Computed values

* NbSe$_2$ (P6$_3$/mmc, No. 194), in the CuSe$_2$ lattice: r²SCAN density of states within about 0.2 eV of the Fermi level 0.918 states/eV per atom, Drude plasma energy (mean over directions) 3.835 eV, Drude plasma energy (in the basal plane) 3.818 eV, Drude plasma energy (along c) 3.869 eV, resistivity times mean free path, ρλ (mean over directions) 12.38 10⁻¹⁶ Ω m², resistivity times mean free path, ρλ (in the basal plane) 13.00 10⁻¹⁶ Ω m²; vs lab value: NbSe2 (P63/mmc): plasma energy = 2.71 eV (in the basal plane, from the integrated optical conductivity, on a single crystal); unstrained NbSe2 (P63/mmc): plasma energy = 2.71 eV (in the basal plane, conductivity sum rule to 8), plasma energy = 1.21 eV (along c, conductivity sum rule to 8)
* AgInSn$_2$ (P4/mmm, No. 123), applied [100]–[001] shear of +4.5%: AM05 density of states within about 0.2 eV of the Fermi level 0.381 states/eV per atom, mean Fermi velocity 9.529 10⁵ m/s, shear stress 0.368 GPa
* VRh$_2$Pt (P4/mmm, No. 123): HSE06 (remark: doubtful: the average over energy may be far from the value at the Fermi level itself, and can even change the other way) density of states within about 0.2 eV of the Fermi level 0.593 states/eV per atom
* MgScAg$_2$ (Fm$\bar{3}$m, No. 225), in the MgScCu$_2$ lattice: HSEsol density of states within about 0.2 eV of the Fermi level 0.438 states/eV per atom, mean Fermi velocity 7.250 10⁵ m/s
* MgLuZn (P$\bar{6}$2m, No. 189): r2SCAN+SOC density of states within about 0.2 eV of the Fermi level 0.587 states/eV per atom
* Ta$_2$Nb$_3$Ge (R$\bar{3}$m, No. 166): r²SCAN density of states within about 0.2 eV of the Fermi level 0.833 states/eV per atom, Drude plasma energy (mean over directions) 3.983 eV, Drude plasma energy (in the basal plane) 4.015 eV, Drude plasma energy (along c) 3.918 eV, resistivity times mean free path, ρλ (mean over directions) 12.45 10⁻¹⁶ Ω m², resistivity times mean free path, ρλ (in the basal plane) 12.35 10⁻¹⁶ Ω m²
* In$_2$CuSn (Pm, No. 6): PBEsol density of states within about 0.2 eV of the Fermi level 0.363 states/eV per atom, mean Fermi velocity 8.902 10⁵ m/s
* Eu$_2$Au$_4$ZnGaIn$_2$ (C222, No. 21): r²SCAN density of states within about 0.2 eV of the Fermi level 0.844 states/eV per atom, spin polarisation near the Fermi level 47.05 %, shear modulus (Hill average) 11.98 GPa, Young's modulus (Hill average) 34.13 GPa, largest spin moment on one atom 6.871 μB, Poisson's ratio (Hill average) 0.424
* W$_4$Pt (R$\bar{3}$m, No. 166): PBEsol density of states within about 0.2 eV of the Fermi level 0.950 states/eV per atom, shear modulus (Hill average) 104.5 GPa, Young's modulus (Hill average) 281.5 GPa, elastic constant C11 481.1 GPa, elastic constant C12 272.6 GPa, elastic constant C13 170.0 GPa
* ZrMo$_3$Ga$_2$C$_2$ (P3m1, No. 156): LDA density of states within about 0.2 eV of the Fermi level 0.471 states/eV per atom
* Hf$_2$ZrVN$_4$ (Pmm2, No. 25): TM density of states within about 0.2 eV of the Fermi level 0.454 states/eV per atom
* TiGe (P-6m2), on the lattice of SnGe: LDA density of states within about 0.2 eV of the Fermi level 1.322 states/eV per atom, spin polarisation near the Fermi level 23.51 %, largest spin moment on one atom 0.251 μB
* Ta$_2$Al (P$\bar{6}$2m, No. 189): HSE06 density of states within about 0.2 eV of the Fermi level 0.785 states/eV per atom
* MgHfZrAg (P4mm, No. 99): PBEsol density of states within about 0.2 eV of the Fermi level 0.548 states/eV per atom, mean Fermi velocity 4.053 10⁵ m/s, shear modulus (Hill average) 40.35 GPa, Young's modulus (Hill average) 104.1 GPa, elastic constant C11 138.7 GPa, elastic constant C12 33.19 GPa
* rock-salt ZrN (Fm$\bar{3}$m, No. 225), -1.5% uniaxial strain parallel to [111]: HSE06 density of states within about 0.2 eV of the Fermi level 0.276 states/eV per atom, mean Fermi velocity 11.92 10⁵ m/s
* VMnAl (I4mm, No. 107): optB88-vdW density of states within about 0.2 eV of the Fermi level 0.947 states/eV per atom, mean Fermi velocity 2.249 10⁵ m/s
* Cs$_2$HgF$_5$ (P4/mmm, No. 123): r2SCAN+SOC density of states within about 0.2 eV of the Fermi level 0.767 states/eV per atom
* Y3Fe2Zn (P4/mmm): PBEsol density of states within about 0.2 eV of the Fermi level 1.476 states/eV per atom, spin polarisation near the Fermi level -59.60 %, largest spin moment on one atom 1.780 μB
* NbAgRu (P63/mmc), on the lattice of NbCuAg: rVV10 density of states within about 0.2 eV of the Fermi level 1.191 states/eV per atom
* Hf$_2$Ge (I4/mcm, No. 140): HSE12+SOC density of states within about 0.2 eV of the Fermi level 0.327 states/eV per atom
* Li$_8$Al (I4/mmm, No. 139): PBEsol+D3(BJ) (remark: doubtful) density of states within about 0.2 eV of the Fermi level 0.412 states/eV per atom
* MgScIrNi (F$\bar{4}$3m, No. 216), in the MgScIrRh lattice: r2SCAN+SOC density of states within about 0.2 eV of the Fermi level 0.339 states/eV per atom, largest spin moment on one atom 0.377 μB, largest orbital moment on one atom, in size 0.016 μB
* Sc$_3$Ni$_2$Zn (P4/mmm, No. 123), biaxially strained by +2.4% in the (100) plane: AM05 density of states within about 0.2 eV of the Fermi level 0.740 states/eV per atom, energy relative to the unstrained cell 9.023 meV/atom, mean in-plane stress, positive in tension 3.567 GPa
* CaY$_2$Ru (P4/mmm, No. 123): MS-B86bl density of states within about 0.2 eV of the Fermi level 0.670 states/eV per atom